C5H4MgN2O5 (P21): calculated and measured properties

### Volume
| source | value | notes |
|---|---|---|
| r²SCAN+rVV10 | 9.75 Å³/atom | calculated |
| measured | 10.06 Å³/atom | 293 K, diffraction |